Computed values

orthorhombic GeSe, under uniaxial strain of +0.75% in the [001] direction
functional: r2SCAN+rVV10
average volume per atom: 23.8 A^3/atom
experiment: unstrained GeSe (Pnma): volume 22.91 Å³/atom (diffraction)

Zn$_{6}$MgSe$_{7}$ (R3m), -0.8% (0001) biaxial strain
functional: GGA-PBE
average volume per atom: 23.8 A^3/atom

FeNi$_{3}$ (I4/mmm)
functional: MACE-MPA-0 (machine-learned potential)
average volume per atom: 11.2 A^3/atom
experiment: FeNi3 (Pm-3m): volume 11.14 Å³/atom (diffraction)

InAl2P3 (Cm)
functional: GGA-PBEsol
average volume per atom: 22.0 A^3/atom

Cr$_{2}$CuO$_{4}$ (Imma)
functional: GGA-PBE
average volume per atom: 10.3 A^3/atom
experiment: Cr2CuO4 (I41/amd): volume 10.13 Å³/atom (295 K, diffraction)

AlGa$_{3}$In$_{2}$Sb$_{6}$ (P3m1), -0.5% (0001) biaxial strain
functional: PET-MAD-S 1.6 (machine-learned potential)
average volume per atom: 30.8 A^3/atom

Cu$_{5}$La$_{3}$GdAs$_{8}$ (Amm2)
functional: PBE+U
average volume per atom: 20.0 A^3/atom

WZrGe (Ima2)
functional: GGA-PBEsol
average volume per atom: 17.0 A^3/atom

Na$_{3}$Sb (Pmm2), under uniaxial strain of +0.8% in the [010] direction
functional: GGA-PBEsol
average volume per atom: 27.9 A^3/atom
experiment: unstrained Na3Sb (P63/mmc): volume 29.48 Å³/atom (diffraction)

Hf2ZrGeO8 (P-42m)
functional: GGA-PBE
average volume per atom: 10.9 A^3/atom

CaMn$_{2}$SbBi (P3m1), under uniaxial strain of +0.8% in the [11-20] direction
functional: PET-OMat-S (machine-learned potential)
average volume per atom: 27.4 A^3/atom

AlGaAs$_{2}$ (P3m1)
functional: GFN1-xTB (tight binding)
average volume per atom: 22.8 A^3/atom

SnGe (F-43m)
functional: PET-OMAD-S (machine-learned potential)
average volume per atom: 28.5 A^3/atom

GaInO$_{3}$ (C2/m), pressure: 8 GPa
functional: GGA-PBEsol
average volume per atom: 11.0 A^3/atom
experiment: GaInO3 (P63/mmc) at ambient pressure: volume 11.42 Å³/atom (diffraction)

Al3P2As (P3m1), +0.5% uniaxial strain along [0001]
functional: TPSS
average volume per atom: 21.6 A^3/atom

BiInNi$_{4}$ (P-6m2), pressure: 8 GPa
functional: GGA-PBE
average volume per atom: 14.0 A^3/atom